Computed values

[vdW-DF] monoclinic nickel vanadium oxide NiV2O6 (space group #12): computed band gap = 0.76 eV
[HSE06] tetragonal ordered CuIn0.5Ga0.5 (space group #123): computed band gap = 0.00 eV
[sX-LDA] Pb2P2Te5 (space group P-3m1): computed band gap = 0.27 eV
[HSE06] GaAl2BP4 (space group P3m1), +1.5% biaxial strain in the (0001) plane, other dimensions held: computed band gap = 1.45 eV
[WC] AlBN2 (space group Pmc21), -1% biaxial strain in the (001) plane: computed band gap = 4.16 eV
[HSE06] Ca2CuAl7 (space group P4mm): computed band gap = 0.00 eV
[LDA] LiSn (space group P2/m): computed band gap = 0.00 eV [observed: band gap 0 eV (metallic, no gap)]
[HSE06] PtS (space group P42/mmc), at 3 GPa: computed band gap = 1.66 eV [observed: PtS (tetragonal, B17, P42/mmc) at ambient pressure: optical gap 0.8 eV (polycrystal)]
[HSE06] tetragonal WZn2Ga intermetallic (space group #123): computed band gap = 0.00 eV
[SCAN] monoclinic copper scandium aluminum oxide Cu3ScAl2O6 (space group #12): computed band gap = 2.34 eV
[HSE06] inverse Heusler Fe2CoSi, -0.75% (001) biaxial strain: computed band gap = 0.00 eV
[HSE12] trigonal ordered Sn0.75Ge0.25S0.5Se1.5 (space group #156), +2.4% [1-100] uniaxial strain: computed band gap = 0.79 eV
[rVV10] trigonal Ge3Ga3Sb3SeS2 (space group #157), uniaxial [11-20] strain of +2%, laterally clamped: computed band gap = 0.24 eV
[WC] trigonal Ga2AlPAs2 (space group #156): computed band gap = 1.02 eV
[r2SCAN+D3(BJ)] orthorhombic strontium oxide SrO2 (space group #63), +0.75% [001] uniaxial strain: computed band gap = 3.04 eV
[r2SCAN] cubic Mo3Ir intermetallic (space group #223), at p = 2.5 GPa: computed band gap = 0.00 eV [observed: Mo3Ir (Pm-3n) at ambient pressure: band gap 0 eV (a metal, no gap)]
[HSE06] cubic lanthanum aluminum oxide La3AlO (space group #221), [110]–[001] shear strain: +2.25%: computed band gap = 0.00 eV
[HSE12] tetragonal ordered Mg0.4Cd0.6Te (space group #119): computed band gap = 2.42 eV [observed: Mg0.4Cd0.6Te (alloy, F-43m): band gap 2.35 eV (film, 5 K)]
[DD-r2SCANH] γ-Y2Si2O7 (space group P21/c): computed band gap = 8.46 eV
[HSE06] tetragonal potassium gallium tin sulfide KGaSnS4 (space group #82): computed band gap = 3.56 eV [observed: KGaSnS4 (cubic, Pa-3): band gap 2.1 eV]
[WC] orthorhombic Au2Zn intermetallic (space group #36): computed band gap = 0.00 eV
[WC] rhombohedral ordered SrSe0.5Te0.5 (space group #166): computed band gap = 1.56 eV
[MGGAC] PbNb2O6 (space group C2/m): computed band gap = 2.81 eV
[WC] hexagonal niobium zinc carbide Nb2ZnC (space group #194), +1% (10-10) biaxial strain: computed band gap = 0.00 eV
[LDA] rhombohedral Al7N2P4As (space group #160): computed band gap = 0.00 eV
[LDA] orthorhombic ordered Ge0.25Sn0.625Si0.125 (space group #35), -1.5% (001) biaxial strain: computed band gap = 0.00 eV
[HSE06] rhombohedral Mg2AuZn3 intermetallic (space group #166): computed band gap = 0.00 eV
[SCAN+rVV10] tetragonal ordered Mg0.5Zn0.5O (space group #123), -1% [110] uniaxial strain: computed band gap = 2.29 eV [observed: Mg0.5Zn0.5O (alloy): band gap 4.5 eV (film)]
[HSE06] rhombohedral calcium gold arsenide Ca2AuAs (space group #160), constrained to the Ba2AuAs lattice: computed band gap = 1.44 eV
[HSE06] monoclinic NaLaSeS (space group #12): computed band gap = 3.04 eV
[r2SCAN] tetragonal BaSrPt intermetallic (space group #107): computed band gap = 0.00 eV
[GAM] tetragonal strontium nickel ruthenium germanide SrNiRuGe2 (space group #119): computed band gap = 0.00 eV